HSE06 run on InScBi2O6 in R3, #146 finished: calculated E_g = 4.16 eV
r²SCAN run on La3NaGeS7 in P6_3, #173 finished: calculated E_g = 2.42 eV
r²SCAN run on Nd3SbO7 in Cmcm (remark: 4f levels left out) finished: calculated E_g = 3.48 eV
HSE06 run on SnCsH in P2_1/m, #11 finished: calculated E_g = 1.02 eV
r²SCAN run on B2 CdDy (remark: 4f levels left out) finished: calculated E_g = 0.00 eV
HSE06 run on FrScSe2O8 in P-3, #147 finished: calculated E_g = 6.21 eV
r²SCAN run on CuNi4La in Cmmm, #65 finished: calculated E_g = 0.00 eV [measured: CuNi4La (Haucke compound, P6/mmm): band gap = 0 eV (a metal, no gap)]
HSE06 run on Cr2InTe4 in Fd-3m, #227 finished: calculated E_g = 0.00 eV
HSE06 run on AlLiP2S6 in C2/c, #15 finished: calculated E_g = 3.68 eV
HSE06 run on FePdPtZn in I-4m2 finished: calculated E_g = 0.00 eV
r²SCAN run on NaGaWO5 in C2/c finished: calculated E_g = 2.90 eV
HSE06 run on SnAu2Lu2 in P4_2/mnm, #136 finished: calculated E_g = 0.00 eV
HSE06 run on Na2SnSiS4 in Pmn21 finished: calculated E_g = 2.86 eV
HSE06 run on rock-salt indium arsenide in Fm-3m, #225 finished: calculated E_g = 0.00 eV [measured: InAs (F-43m): band gap = 0.36 eV]
r²SCAN run on NiAs-type PtSn in P63/mmc finished: calculated E_g = 0.00 eV [measured: band gap = 0 eV (B8_1, a metal, no gap)]
HSE06 run on WIn2KF8 in C2/m, #12 finished: calculated E_g = 1.00 eV
HSE06 run on AuSb2O6 in P2_1/c, #14 finished: calculated E_g = 0.29 eV
HSE06 run on cesium tetrafluorobromate in C2/c, #15 finished: calculated E_g = 5.38 eV
HSE06 run on Y6Te3SeS2 in C2/m, #12 finished: calculated E_g = 0.00 eV
HSE06 run on Cu5PS4Cl2 in Amm2, #38 finished: calculated E_g = 2.61 eV
r²SCAN run on IrNiZrHf in F-43m, #216 finished: calculated E_g = 0.00 eV
HSE06 run on VIr2Te6 in C2/m, #12 finished: calculated E_g = 0.13 eV
HSE06 run on LiLaC2N4 in P2_1/m, #11 finished: calculated E_g = 4.27 eV
HSE06 run on ZrH2Te in R3m, #160 finished: calculated E_g = 0.66 eV
HSE06 run on AuFrO2 in Cmcm, #63 finished: calculated E_g = 3.29 eV
HSE06 run on RbSbTeO6 in P312 finished: calculated E_g = 4.57 eV
r²SCAN+rVV10 run on PdLa6Te5 in C2/m, #12 finished: calculated E_g = 0.00 eV
HSE06 run on Hf2NpLi3S6 in C2/m, #12 finished: calculated E_g = 0.00 eV
r²SCAN run on Al2Y6C in Fm-3m, #225 finished: calculated E_g = 0.00 eV
HSE06 run on K2TlLaF8 in P2/m finished: calculated E_g = 5.02 eV
r²SCAN run on GaNbS2 in P-6m2 finished: calculated E_g = 0.00 eV
r²SCAN run on InAgKF6 in C2, #5 finished: calculated E_g = 1.02 eV